First-principles data

V2CSb (P63/mmc), +3% biaxial strain in the (0001) plane; r2SCAN+D3(BJ)-ATM; V/N 14 A^3/atom
xenon difluoride (#139); DFT-LDA (remark: doubtful: it includes the strain energy of another functional's geometry); E_form -0.8 eV/atom; vs experiment: formation enthalpy -162.8 kJ/mol (solid, 298.15 K)
Bi2K (#227); DFT (PBEsol); compression modulus 35 GPa
perovskite cadmium titanate (#62), -1.6% axial strain in the [001] direction; GW (G₀W₀@PBE); calculated bandgap energy 3.7 eV; vs experiment: unstrained CdTiO3 (Pnma): band gap 2.8 eV (powder, diffuse reflectance)
MoCl3 (Pm-3m), at 1.5 GPa; DFT-LDA; V/N 25 A^3/atom; vs experiment: MoCl3 (C2/c) at ambient pressure: volume 22.32 Å³/atom (diffraction)
Sn2Pb7 (#162); r2SCAN meta-GGA (remark: doubtful); N(E) within ~0.2 eV of E_F 0.416 states/eV per atom
Y3ZnN (P4/mmm); HSE06 hybrid DFT; calculated bandgap energy 0.0 eV
ScBiCu2Se4 (#25); HSE06 hybrid DFT; volumetric mass density 5.487 g/cm3; mean distance to the closest neighbouring atom 2.525 Å
LiC12, sheet; r2SCAN meta-GGA; work function 3.3 eV
CdAlF5 (Immm), on the lattice of CuAlF5; r2SCAN meta-GGA; mean distance to the closest neighbouring atom 1.755 Å; Cd-site bond length averaged over the 2 nearest neighbours 1.978 Å
InKCl3 (#148); DFT-LDA; V/N 28 A^3/atom
Cu3Au2Ca2 (#12), +2.4% axial strain in the [001] direction; r2SCAN meta-GGA; d_max from Cu to its first coordination shell 3.180 Å; mean ε_trans -0.816 %
SnGeSe2 (C2/m); r2SCAN meta-GGA; E_form -0.3 eV/atom
Ti6Ge2Pt (#189); HSE06 hybrid DFT; calculated bandgap energy 0.0 eV
Y4Ir7Si6 (Im-3m); HSE06 hybrid DFT; V/N 16 A^3/atom
Bi2TaSbO8 (P2/c); DFT (PBEsol); m_h* (harmonic average over directions) 0.990 m0
PbNa2I4 (#74); DFT (PBEsol); E_form -1.1 eV/atom
sulfur (#14); AK13 (remark: doubtful); m_h* (harmonic average over directions) 2.881 m0
ordered Hg0.5Cd0.5Se0.5Te0.5 (#115); Stillinger-Weber (force field) (remark: without LO-TO splitting); highest phonon wavenumber at q = 0 (without LO–TO splitting) 237 cm-1
ordered Hg0.25Cd0.75Se0.5Te0.5 (#160); PBEsol+D3; calculated bandgap energy 0.0 eV
Sb3Te2S2 (C2/m); r2SCAN meta-GGA; N(E) within ~0.2 eV of E_F 0.434 states/eV per atom
InLaS2 (#166), (0001) biaxial strain, ε = +1.5%; DFT (PBEsol); m_e* 1.37 m0
Ag2HgSiSeTe3 (Cm); DFT-LDA (remark: doubtful: the gap is so narrow that the bands may be inverted); m_e* 0.07 m0
C2H4N2Se2 (#14); DFT-LDA (remark: doubtful); m_h* (harmonic average over directions) 1.769 m0